r2SCAN+rVV10 predicts that monoclinic CsIBr6 in C2/m has a computed band-gap energy of 1.20 eV. r2SCAN meta-GGA gives Mo2Cr3B4 in P21/c an elastic stiffness constant C44 of 191 GPa, an elastic stiffness constant C55 of 186 GPa, an elastic stiffness constant C66 of 241 GPa, an elastic stiffness constant C15 of -14.0 GPa, an elastic stiffness constant C25 of 7.7 GPa and an elastic stiffness constant C35 of -54.8 GPa. HSE06 hybrid DFT predicts that cubic lithium copper titanium sulfide LiCu3TiS4 in P-43m has a computed band-gap energy of 2.58 eV. As measured, LiCu3TiS4 (P-43m) has a band gap of 2.23 eV (powder, diffuse reflectance). r2SCAN meta-GGA predicts that NbFeNiAl in F-43m has a R at λ = 450 nm of 55 %, a R at λ = 550 nm of 52 %, a R at λ = 633 nm of 53 % and a R at λ = 650 nm of 54 %. r2SCAN+rVV10 shifted to the HSE06 gap gives triclinic Ag(HF2)F3 in P-1 a lowest photon energy with direct absorption coefficient α_dir ≥ 10 μm⁻¹ of 1.80 eV and an ideal solar conversion efficiency of a 0.5 micron thick PV cell without phonon-assisted absorption of 26.3 %. r2SCAN meta-GGA gives orthorhombic palladium platinum gallium antimonide Pd2Pt7GaSb2 in Cmmm an average QTAIM charge of Pd of -0.18 e, an average QTAIM charge of Pt of -0.33 e, an average QTAIM charge of Ga of 1.04 e and an average QTAIM charge of Sb of 0.82 e. r2SCAN+rVV10 gives cubic intermetallic MgInBi in F-43m an elastic stiffness constant C11 of 75.4 GPa, an elastic stiffness constant C12 of 23.7 GPa and an elastic stiffness constant C44 of 5.1 GPa. HSE06 hybrid DFT predicts that Nb3SI4Cl3 in P3m1 has a computed direct gap Eg^dir of 1.67 eV, a bandgap calculated with spin–orbit coupling (SOC) of 1.46 eV and a computed direct gap Eg,dir with spin-orbit coupling included of 1.54 eV. r2SCAN meta-GGA predicts that Ba3ZnSi3 in Imm2 has a closest Zn–Si contact distance of 2.47 Å, a smallest silicon–silicon separation d_min of 2.51 Å, a closest Ba–Si contact distance of 3.41 Å and a closest Ba–Zn contact distance of 3.45 Å. r2SCAN meta-GGA gives hexagonal intermetallic NdAgPb in P63mc an occupation n_5d per Nd atom of 2.2, a mean energy of the filled neodymium 5d states measured from the Fermi level of -2.28 eV, an occupation n_4d per Ag atom of 9.8, a mean energy of the filled silver 4d states measured from the Fermi level of -5.30 eV, an occupation n_6s per Pb atom of 1.5 and a mean energy of the filled lead 6s states measured from the Fermi level of -9.19 eV. r2SCAN meta-GGA predicts that monoclinic LiYP4O12 in C2/c has an energy offset between the first and second valence bands of 0.00 eV. r2SCAN+rVV10 gives K3YAc2S6 in C2/m an occupation n_3p per K atom of 6.0, a centre of gravity of the occupied K 3p states with respect to the top of the valence band of -12.43 eV, an occupation n_4d per Y atom of 1.7, an occupation n_6d per Ac atom of 1.8, an occupation n_5f per Ac atom of 0.5 and a centre of gravity of the occupied Ac 5f states with respect to the top of the valence band of -1.76 eV. r2SCAN+rVV10 gives trigonal cesium thallium zirconium chloride CsTlZrCl6 in P-31c a formation energy relative to the convex hull of 86 meV per atom, a cohesive energy (E_coh) of 3.91 eV/atom, a volumetric mass density of 3.35 g/cm^3 and a formation energy with SOC of -2.006 eV/atom. r2SCAN meta-GGA predicts that tetragonal intermetallic TaPd5Zn4 in P4/mmm has a bulk modulus of 172 GPa. r2SCAN meta-GGA gives orthorhombic intermetallic MnNiAl12 in Amm2 a Mn 3d contribution to N(EF) in states per eV per Mn atom of 0.75, a Ni 3d contribution to N(EF) in states per eV per Ni atom of 0.36 and an Al 3p contribution to N(EF) in states per eV per Al atom of 0.19. r2SCAN+rVV10 predicts that Ba5SrAs4 in Immm has an elastic stiffness constant C44 of 4.8 GPa, an elastic stiffness constant C55 of 7.7 GPa and an elastic stiffness constant C66 of 15.0 GPa.